First-principles data

When Sr2ZrCrO6 (#123) is calculated with DFT (PBE), the magnetization M is 0.2 μB/atom. We ran MACE-MPA-0 (machine-learned potential) on LaThRu6B4 (#191) and found that its V/N is 14 Å³ per atom. When rock-salt ZrN (#225) is calculated with DFT (PBEsol), the V/N is 12 Å³ per atom. Experiment gives it a volume of 11.99 Å³/atom (diffraction). When Ga4Sb3Bi (#215) (+2.4% biaxial strain in the (001) plane) is calculated with DFT (PBE), the ρ is 5.596 g/cm3, the average nearest-neighbor distance ⟨d_NN⟩ is 2.733 Å, the shortest Ga–X distance (X in the first shell) is 2.726 Å, the maximum distance from Ga to its first-shell neighbors is 2.781 Å and the perpendicular strain ε_⊥ along the (001) normal is -2.158 %. We ran DFT (PBE) on Y2TaAsO8 (#8) (-3% biaxial strain in the (100) plane) and found that its unit cell dimension a is 15.32 Å, its b is 3.692 Å, its c lattice constant is 5.161 Å, its ρ is 6.397 g/cm3, its average nearest-neighbor distance ⟨d_NN⟩ is 1.944 Å and its shortest O–X distance (X in the first shell) is 1.735 Å. We ran DFT (PBE) on cassiterite (SnO2) and found that its calculated electronic band gap is 1.1 eV. As measured, SnO2 (P42/mnm) has a band gap of 3.5 eV (rutile). When ReIrCu2P6 (#148) (at 4 GPa) is calculated with DFT (PBEsol), the near-Fermi-level density of states (DOS, window half-width ≈ 0.2 eV) is 0.442 states/eV per atom. We ran PET-OMat-S (machine-learned potential) on ZrIrSi2 (#31) and found that its ΔH_f is -0.7 eV per atom. We ran DFT (PBE) on cubic perovskite KMnF3 (spins alternating (110) planes) and found that its magnetization M is 0.0 μB/atom. When CaHfCd4Sb4 (#10) is calculated with r2SCAN meta-GGA (remark: doubtful), the near-Fermi-level density of states (DOS, window half-width ≈ 0.2 eV) is 0.263 states/eV per atom. We ran HSE06@PBE on ordered GaSe0.25S0.75 (#6) and found that its calculated electronic band gap is 2.6 eV. We ran DFT (PBEsol) on Ti2MoN3 (#164) (at 1.5 GPa) and found that its unit cell dimension a is 2.951 Å, its c lattice constant is 7.483 Å, its ρ is 6.878 g/cm3, its average nearest-neighbor distance ⟨d_NN⟩ is 2.099 Å, its shortest Mo–X distance (X in the first shell) is 2.157 Å and its maximum distance from Mo to its first-shell neighbors is 2.157 Å. When Co2FeIn (P4/mmm) is calculated with DFT (PBE), the magnetization M is 1.3 μB/atom. When Cs2ClBr (P4/mmm) (+2.4% biaxial strain in the (001) plane) is calculated with GW (G0W0 from LDA), the calculated minimum direct band gap is 6.918 eV. When LuAlO3 (#12) is calculated with DFT (PBE), the shortest O–X distance (X in the first shell) is 1.787 Å and the maximum distance from O to its first-shell neighbors is 2.391 Å. We ran r2SCAN meta-GGA on layered alpha-LiAlO2 and found that its average high-frequency dielectric constant is 2.918. We ran DFT-LDA on Zr2InS3 (#164) and found that its V/N is 20 Å³ per atom. We ran DFT (PBE) on BeCd2HgS4 (Pm) and found that its ΔH_f is -0.6 eV per atom. We ran PBE+D3 on ordered InTe0.25Se0.5S0.25 (#156) and found that its ΔH_f is -0.5 eV per atom. When ordered HgS0.5Te0.5 (#156) (-2% uniaxial strain along [0001]) is calculated with DFT (PBEsol), the V/N is 30 Å³ per atom. We ran MACE-MPA-0+D3(BJ) (machine-learned potential) on Sn5S9Se (P3m1) and found that its shear modulus (VRH average) is 24.50 GPa, its modulus of elasticity (Hill average) is 61.18 GPa, its second-order elastic constant C11 is 134.1 GPa, its second-order elastic constant C12 is 45.45 GPa, its second-order elastic constant C13 is 11.43 GPa and its second-order elastic constant C33 is 38.96 GPa. We ran GW (G0W0 from PBE) on rock-salt MgS (Fm-3m) (-1% uniaxial strain along [001]) and found that its calculated minimum direct band gap is 5.287 eV. We ran r2SCAN meta-GGA on Mn3O4 (Fd-3m) (remark: doubtful) and found that its V/N is 11 Å³ per atom. As measured, Mn3O4 (I41/amd) has a volume of 11.16 Å³/atom (diffraction). When ordered HgSe0.5S0.5 (#115) (-1.2% biaxial strain in the (100) plane) is calculated with DFT (PBE), the elastic strain energy is 1.874 meV per atom and the average in-plane stress (tensile positive) is -0.872 GPa. We ran DFT (PBEsol) on Ta4Nb3C7 (#166) (+3% biaxial strain in the (0001) plane, other dimensions held) and found that its near-Fermi-level density of states (DOS, window half-width ≈ 0.4 eV) is 0.352 states/eV per atom, its elastic strain energy is 44.20 meV per atom and its average in-plane stress (tensile positive) is 20.55 GPa. When In6PAs2Sb3 (#8) (+0.5% biaxial strain in the (100) plane) is calculated with optB88-vdW, the near-Fermi-level density of states (DOS, window half-width ≈ 0.4 eV) is 0.437 states/eV per atom. We ran DFT (PBEsol) on ordered In0.5Ga0.5N (#156) and found that its calculated electronic band gap is 0.3 eV. When In0.5Ga0.5N (alloy, wurtzite, P63mc) is measured, the band gap is 1.75 eV (film, 295 K, optical absorption). We ran DFT (PBE) on Zr2TiN3 (#12) and found that its shortest N–X distance (X in the first shell) is 2.161 Å and its maximum distance from N to its first-shell neighbors is 2.300 Å. When Li3VO4 (Pnma) is calculated with TPSS, the calculated electronic band gap is 4.1 eV. In experiments on Li3VO4 (Pmn21), the optical gap is 3.87 eV (single crystal, UV-visible transmission edge). When ordered Mg0.5Zn0.5Te (#156) is calculated with DFT (PBE), the ρ is 4.476 g/cm3, the average nearest-neighbor distance ⟨d_NN⟩ is 2.725 Å, the unit cell dimension a is 4.471 Å, the c lattice constant is 14.78 Å and the average Te-site bond length (4 nearest neighbors) is 2.750 Å. When ordered PdGe0.25Si0.75 (#6) is calculated with r²SCAN+rVV10, the near-Fermi-level density of states (DOS, window half-width ≈ 0.2 eV) is 0.261 states/eV per atom. When ordered Zr0.5Ti0.5Si (#26) (+1% uniaxial strain along [001]) is calculated with DFT (PBEsol), the maximum distance from Si to its first-shell neighbors is 2.868 Å and the mean lateral strain ε_lat is -0.274 %.